Computed values

According to PBEsol, the (11-20) surface of B4P3As (P3m1) (6.5 Å film) has a calculated bandgap energy of 1.18 eV. According to HSE06, V2Cr2GaSe8(110) (Imm2, #44) (5.0 Å film) has a calculated bandgap energy of 0.88 eV. According to HISS, Ba4Zn2In (R-3m, #166) has a calculated bandgap energy of 0.00 eV. According to HISS, MgHg2ZnS4(11-20) (R3m, #160) (4.0 Å film) has a calculated bandgap energy of 3.72 eV. At the HSE06 level, zircon ScVO4 shows a calculated bandgap energy of 4.25 eV. Experimentally, it has an optical gap of 3.49 eV (77 K, lowest band of the luminescence excitation spectrum). According to HSE06, MgAg2SnSe4 (C2, #5) has a calculated bandgap energy of 1.33 eV. At the AK13 level, Cu4Zn2SnGeSe8 (Amm2) shows a calculated bandgap energy of 0.28 eV. At the HISS level, Ti8Ir2Ga(110) (C2/m, #12) (8.2 Å film) shows a calculated bandgap energy of 0.00 eV. According to PBEsol, NpOSe(100) (P4/nmm, #129) (3.8 Å film) (remark: doubtful) has a calculated bandgap energy of 0.00 eV. According to HSE06, the (110) surface of Fe5Pt3Pd2 (P4/mmm) (7.6 Å film) has a calculated bandgap energy of 0.00 eV. According to r2SCAN+SOC, Ti6In2N (Fm-3m, #225) has a calculated bandgap energy of 0.00 eV. At the HSE06 level, Nb3N2(0001) (R-3c, #167) (10.3 Å film) shows a calculated bandgap energy of 0.00 eV.